Computed values

Q: What does PBEsol give for ordered Sn$_{0.1}$Si$_{0.9}$ (space group R3m, No. 160) (constrained to the GeSi$_9$ lattice)?
A: The computed VBM–CBM gap is 0.00 eV.

Experiment gives unstrained Si3N4 (amorphous) a band gap of 5.0 eV (298 K).
Q: What does HSE06@PBE give for β-trisilicon tetranitride ((0001) plane strained biaxially by -0.8%)?
A: The computed VBM–CBM gap is 5.64 eV.

Q: What does PBE give for ordered CdS$_{0.4}$Se$_{0.4}$Te$_{0.2}$ (space group R3m, No. 160)?
A: The mean atomic volume is 29.6 Å^3/atom.

In the lab, unstrained FeSe2 (Pnnm) shows a volume of 16.51 Å³/atom (148 K, diffraction).
Task: estimate the LDA result for ferroselite (iron diselenide) (under uniaxial strain of +2.4% in the [010] direction) (remark: doubtful).
Answer: mean atomic volume 16.0 Å^3/atom

Q: What does PBEsol give for Na$_3$AsSe$_4$ (space group P$\bar{4}$2$_1$c, No. 114)?
A: The hole effective mass m$_h$* harmonically averaged over directions is 0.787 m_0.

Q: What does r2SCAN give for BaPbZr$_2$O$_6$ (space group Pmm2, No. 25) ((100) plane strained biaxially by -1.5%)?
A: The m$_e$* is 0.73 m_0.

Q: What does PET-MAD-S 1.6 (machine-learned potential) give for HfV$_2$Nb$_2$N$_5$ (space group R3m, No. 160)?
A: The wavenumber of the lowest-lying optical phonon at the Brillouin zone centre (negative if imaginary) is 86.79 cm⁻¹.

When LaIrSi3 (I4mm) is measured, the volume is 18.04 Å³/atom (diffraction).
Q: What does MACE-MPA-0 (machine-learned potential) give for LaIrSi3 (space group I4mm)?
A: The mean atomic volume is 18.3 Å^3/atom.

Q: What does HSE06 give for RbOH (space group P21/m) (+1.5% biaxial strain in the (010) plane, other dimensions held)?
A: The computed VBM–CBM gap is 4.87 eV.

Task: estimate the revPBE result for CaMn2As2 (space group P-3m1).
Answer: computed VBM–CBM gap 0.00 eV

Q: What does revPBE+D3(BJ) give for ordered Na$_{0.5}$Li$_{0.5}$AlO$_2$ (space group Pc, No. 7)?
A: The computed smallest valence-to-conduction band gap at the same k-point is 4.520 eV.

Q: What does PET-OMat-S+D3(BJ) (machine-learned potential) give for Zr4S5Se3 (space group P3m1) (remark: without LO-TO splitting)?
A: The maximum zone-center phonon frequency (no LO-TO splitting) is 340 cm⁻¹.

Task: estimate the PBE result for a sheet of WMoTe4.
Answer: E$_{vac}$ − E$_F$ 4.49 eV

Task: estimate the PBE+D3(BJ) result for Te$_2$As$_2$S (space group C2/m, No. 12).
Answer: computed smallest valence-to-conduction band gap at the same k-point 0.209 eV

Q: What does PET-OMat-S (machine-learned potential) give for NiAs-type MoN (space group P63/mmc) (+6.75% shear strain between [11-20] and [0001])?
A: The E(ε) − E(0) is 39.34 meV atom⁻¹ and the σ$_{shear}$ is 18.18 GPa.

Q: What does PBE give for wurtzite BAs (space group P63mc)?
A: The wavenumber of the lowest-lying optical phonon at the Brillouin zone centre (negative if imaginary) is 132.7 cm⁻¹ and the average high-frequency dielectric constant is 9.684.